Calculated properties

Compound  Symmetry  Case  Method  V/N [A^3/atom]  lab value
Ba2HfTe4  I4/mmm  -  PET-OMAD-S (machine-learned potential)  37.2  -
Co5Pt2Cu  P3m1  -  PET-OMat-S (machine-learned potential)  12.5  -
SnGe9  Imm2  (100) in-plane biaxial strain of -2%  MACE-MPA-0 (machine-learned potential)  23.8  -
InAl5P6  Cm  -3% uniaxial strain along [010]  PET-OMAD-S (machine-learned potential)  20.9  -
wurtzite ZnO  P6_3mc  [11-20] axis strained uniaxially by +0.75%  PET-OMat-S+D3(BJ) (machine-learned potential)  12.2  unstrained ZnO (P63mc): volume = 11.80 Å³/atom (diffraction)
Ni3AgAl4  Cmmm  -  CHGNet 0.3.0 (machine-learned potential)  13.1  -
cubic SrTiO3  -  relaxed from Pm-3m  DFT-PBE  12.3  volume = 11.91 Å³/atom (diffraction)
Sr2ZrSnO6  I4/m  -  SevenNet-0 (machine-learned potential)  14.1  -
Nb7CrN8  P-3m1  -  SevenNet-l3i5 (machine-learned potential)  10.9  -
SnF2  P41212  +1.6% uniaxial strain along [100]  PET-OMat-S (machine-learned potential)  19.5  unstrained SnF2 (P212121): volume = 18.11 Å³/atom (diffraction)
FeNiB2  I-4m2  (100) in-plane biaxial strain of +2.4%  PET-OMat-S (machine-learned potential)  8.2  -
CaLuScTe2Se2  P2/m  -  optB88-vdW  29.2  -
GeSi2C2Sn  P3m1  -  PET-OMat-S (machine-learned potential)  15.8  -
SmV6Si6  Cmcm  -  DFT-PBE  14.8  -
TiNbO4  Cmmm  (100) in-plane biaxial strain of -2%  PET-OMAD-S (machine-learned potential)  10.6  -
TiPtSi  F-43m  -  DFT-PBE  17.1  -